hexagonal Ag1 Gd1 Ge1 in P-62m, No. 189
functional: r²SCAN+rVV10
longitudinal sound speed: 4.29 km s⁻¹
speed of sound (shear): 2.47 km s⁻¹
Debye characteristic temperature: 296 K

rhombohedral sodium indate (NaInO2) in R-3m, No. 166
functional: vdW-DF3-opt2
volume per atom: 12.5 Å³ per atom

scheelite-type BaWO4 in I41/a
functional: DFT-PBE
unit-cell parameter a: 5.691 Å
c lattice constant: 12.868 Å
lab value: a = 5.64, c = 12.7 Å (tetragonal)

rhombohedral cobalt carbonate (CoCO3) in R-3c, No. 167
functional: DFT-PBEsol
computed E_g^dir: 0.09 eV

L12 FePt3 in Pm-3m, No. 221
functional: r²SCAN-L
remark: in its own antiferromagnetic order
net spin moment: 0.00 μB/atom
lab value: Fe0.25Pt0.75 (alloy, Fm-3m): saturation moment per atom = 0.94 μB (4.2 K, magnetization)

sphalerite zinc telluride
functional: PET-OMat, harmonic, on a structure that the potential relaxed and DFT didn't
TO phonon frequency at Γ: 167 1/cm
lab value: zone-centre TO phonon = 179 cm⁻¹ (zincblende, 298 K, Raman scattering)

2H-MoSe2 in P63/mmc
functional: rVV10
modulus of elasticity in shear (isotropic): 30.6 GPa
isotropic modulus of elasticity E: 76.1 GPa
isotropic Poisson ratio ν: 0.242
elastic modulus C11: 160 GPa
elastic modulus C12: 41.3 GPa
elastic modulus C13: 14.1 GPa
lab value: C11 = 191 GPa (single crystal, micro-Brillouin light scattering), C12 = 49 GPa (single crystal, micro-Brillouin light scattering)

rhombohedral sodium lutetium sulfide (NaLuS2) in R-3m, No. 166
functional: r²SCAN0
volume per atom: 21.6 Å³ per atom
lab value: volume = 21.49 Å³/atom (293 K, diffraction)

L21 Ru2TiGe
functional: LAK
unit-cell parameter a: 6.107 Å
lab value: a = 6.034 Å (polycrystal, 300 K, powder X-ray diffraction)

bowieite (rhodium(III) sulfide), using the r²SCAN-relaxed structure
functional: r²SCAN with spin-orbit coupling
computed band gap E_g: 0.45 eV
lab value: band gap = 0.8 eV (orthorhombic, thermal gap)

cubic Co2 Fe1 Ga1 in Fm-3m, No. 225
functional: DFT (r2SCAN)
spin contribution to the Co magnetic moment: 1.32 μB
spin contribution to the Fe magnetic moment: 2.95 μB

orthorhombic Na1 O3 Os1 in Pnma, No. 62
functional: PBE+D3
unit-cell parameter a: 5.388 Å
length of lattice vector b: 7.577 Å
c lattice constant: 5.328 Å
lab value: a = 5.338, b = 5.383, c = 7.582 Å (orthorhombic perovskite, single crystal, Pbnm setting, single-crystal XRD, on the paper's own axes)

chalcopyrite copper indium telluride
functional: DFT (r2SCAN)
formation energy from the elements: -0.37 eV atom⁻¹
lab value: formation enthalpy = -107.1 kJ/mol

silicon-I, using the r²SCAN-relaxed structure
functional: PBEsol-1/2
computed E_g^dir: 2.94 eV
lab value: smallest direct gap = 3.4 eV (300 K)

cubic YIG (Y3Fe5O12) in Ia-3d, No. 230
functional: DFT (LDA)
volume per atom: 11.0 Å³ per atom
lab value: volume = 11.79 Å³/atom (diffraction)

FeSiO3 in Pbca
functional: DFT (r2SCAN)
formation energy from the elements: -2.32 eV atom⁻¹
lab value: formation enthalpy = -1194.4 kJ/mol (ferrosilite, 298.15 K)

SbO2 in Pna21
functional: MACE-MPA-0 (a learned potential that was trained on PBE), at its own relaxed structure and not DFT's
volume per atom: 13.7 Å³ per atom
lab value: volume = 12.83 Å³/atom (diffraction)

empressite (AgTe)
functional: r²SCANh
formation energy from the elements: -0.11 eV atom⁻¹

sursassite Mn2Al3Si3O11(OH)3
functional: r²SCAN0
remark: in its own antiferromagnetic order
net spin moment: 0.00 μB/atom

cubic iron aluminate (FeAl2O4) in Fd-3m, No. 227
functional: MS2
remark: in its own antiferromagnetic order
net spin moment: 0.00 μB/atom

NaSmP2S6 in P21/c
functional: DFT (r2SCAN)
unit-cell parameter a: 11.732 Å
length of lattice vector b: 7.359 Å
c lattice constant: 11.121 Å
β: 111.87 deg

rocksalt sodium chloride in Fm-3m, No. 225, using the r²SCAN-relaxed structure
functional: HISS
computed E_g^dir: 7.29 eV
lab value: band gap = 9.1 eV

Ba2YGaTe5 in Cmc21
functional: B3LYP
computed E_g^dir: 1.55 eV
lab value: band gap = 1.08 eV (powder, diffuse reflectance)

cassiterite (tin dioxide)
functional: DFT-PBEsol
remark: without LO-TO splitting
ω_max(Γ): 733 1/cm
lab value: highest zone-centre phonon = 782 cm⁻¹ (rutile, single crystal, B2g, Raman active)

NaCl-type cerium nitride
functional: DFT-PBEsol
spin contribution to the Ce magnetic moment: 0.00 μB

garnet-type Co3Al2Si3O12
functional: optB86b-vdW
spin contribution to the Co magnetic moment: 2.55 μB

gamma-CuI in F-43m
functional: DFT (r2SCAN)
formation energy from the elements: -0.19 eV atom⁻¹
lab value: formation enthalpy = -67.9 kJ/mol (298.15 K)

rhombohedral sulfur in R-3, No. 148
functional: vdW-DF-cx
longitudinal sound speed: 3.36 km s⁻¹
speed of sound (shear): 2.09 km s⁻¹
Debye characteristic temperature: 236 K
lab value: S (α, orthorhombic, Fddd): Debye temperature = 527 K (298 K)

orthorhombic Cs2 Mg1 Se8 Sn3 in P2_12_12_1, No. 19
functional: HSE06, corrected for spin-orbit coupling
remark: it relaxed far from the starting structure
formation energy from the elements: -0.85 eV atom⁻¹

2H-WSe2 in P63/mmc
functional: PBE0
volume per atom: 23.0 Å³ per atom
lab value: volume = 20.26 Å³/atom (diffraction)

NiWO4 in P2/c
functional: r²SCAN+U, corrected for spin-orbit coupling
computed band gap E_g: 3.12 eV
lab value: band gap = 2.97 eV (wolframite)

NaCl-type rubidium bromide
functional: B3LYP
TO phonon frequency at Γ: 75.3 1/cm
lab value: zone-centre TO phonon = 90 cm⁻¹ (far-infrared spectroscopy)